Computed values

CuCN (P6mm, No. 183) (keeping the AuCN lattice) was studied in r2SCAN, where its calculated band gap equals 1.5 eV.
epsilon-TiO was studied in MGGAC, where its calculated band gap equals 0.0 eV.
BaSWO6 (P3, No. 143) was studied in DD-r²SCANH, where its calculated band gap equals 6.1 eV.
Within HSE12s, AlVO4 (F-43m, No. 216) is found to have a calculated band gap of 5.3 eV.
CdInNO (Pmc21, No. 26) (keeping the ZnInNO lattice) was studied in r2SCAN, where its calculated band gap equals 0.0 eV.
Within optB86b-vdW, LiMgPdSn-type CrFeCoGa (remark: doubtful) is found to have a calculated band gap of 0.0 eV.
Within B1WC, AgAuI2 (C2/m, No. 12) is found to have a calculated band gap of 3.1 eV.
Within rVV10, InGaS3 (Cmc21) (-0.75% biaxial strain in the (010) plane) is found to have a calculated band gap of 1.4 eV. As measured, unstrained InGaS3 (P61) has a band gap of 2.73 eV (imaging spectroscopic ellipsometry).
Al4CN2O (I-42m, No. 121) (at p = 6 GPa) was studied in TM, where its calculated band gap equals 2.0 eV.
PNO (Cc, No. 9) (+1% equibiaxial strain in (001)) was studied in HSE06, where its calculated band gap equals 6.7 eV.
CdHg2Zn2S5 (R3m, No. 160) was studied in HSE06, where its calculated band gap equals 1.5 eV.
Within HSE06, RbNaCdF6 (P312, No. 149) (remark: doubtful: a missing or small moment may come from starting with too little spin, or none) is found to have a calculated band gap of 0.0 eV.